Simulation summary

Within DFT (PBEsol), MoAlN2 [P3m1] is found to have a calculated band gap of 0.00 eV. Within PW91, α-germanium telluride ((0001) plane strained biaxially by +2%) is found to have a hole mass (harmonic mean over directions) of 0.245 m_e, an energy relative to the unstrained cell of 5.887 meV/atom and a mean in-plane stress, positive in tension of 1.677 GPa. In experiments on GeTe (R3m), the hole mass is 0.3 m_e (2e+20 carriers per cm³, density-of-states). Within vdW-DF-cx, tetragonal InGaAl2N4 [#111] is found to have a volume of 12.0 Å³ per atom. cubic VFeSb [#216] (under 2 GPa pressure) was studied in GW (G0W0 from PBE), where its calculated band gap equals 0.47 eV. cubic NaLi2Sb [#225] was studied in DFT (PBEsol), where its calculated smallest direct gap equals 1.722 eV. LaYNb2O8 [C2] was studied in DFT (PBE) (remark: doubtful: it includes the strain energy of another functional's geometry), where its formation energy equals -3.13 eV per atom. Within GW (G0W0 from LDA), cubic diamond (carbon) (under 8 GPa pressure) is found to have a calculated band gap of 5.68 eV. In the lab, C (diamond, Fd-3m) shows a band gap of 5.47 eV (undoped). cubic strontium fluoride (under 6 GPa pressure) was studied in PET-OMAD-S (machine-learned potential), where its volume equals 14.8 Å³ per atom. In experiments on SrF2 (Fm-3m) at ambient pressure, the volume is 16.26 Å³/atom (diffraction). Within DFT (r2SCAN), CSi3 [P-4m2] is found to have a volume of 14.7 Å³ per atom. Within PET-OMat-S (machine-learned potential), trigonal ScInN2 [#156] is found to have a shear modulus (Hill average) of 45.17 GPa, a Young's modulus (Hill average) of 120.6 GPa, an elastic constant C11 of 201.1 GPa, an elastic constant C12 of 102.8 GPa, an elastic constant C13 of 100.5 GPa and an elastic constant C33 of 126.2 GPa. HfNb3B8 [P6/mmm] was studied in PET-OMAD-S (machine-learned potential), where its volume equals 9.2 Å³ per atom. sphalerite-type cadmium selenide ((001) plane strained biaxially by +0.5%) was studied in DFT (PBE), where its volume equals 29.5 Å³ per atom. As measured, unstrained CdSe (P63mc) has a volume of 28.05 Å³/atom (diffraction). tetragonal W2Ge3 [#139] was studied in PET-OMAD-S (machine-learned potential), where its elastic constant C44 equals 53.43 GPa, its Poisson's ratio (Hill average) equals 0.319, its longitudinal speed of sound in a polycrystal equals 4.858 km/s, its transverse speed of sound in a polycrystal equals 2.506 km/s and its elastic Debye temperature equals 338.9 K. Within DFT (PBEsol), trigonal HfNbCN [#156] is found to have a density of 10.99 g/cm³, a mean distance to the nearest neighbour of 2.221 Å, a lattice constant a of 3.103 Å, a lattice constant c of 5.389 Å and a mean distance from the Nb site to its 6 nearest neighbours of 2.219 Å. Within DFT (PBEsol), cubic LaIn3 [#221] is found to have a resistivity at 300 K of 15.9 μΩ cm. Experimentally, LaIn3 (Pm-3m) has a resistivity of 15.7 μΩ cm (AuCu3 type, single crystal, 300 K, four-probe dc). Within DFT (r2SCAN), sphalerite (zinc sulfide) is found to have a calculated band gap of 2.71 eV. In the lab, ZnS (F-43m) shows a band gap of 3.6 eV (sphalerite).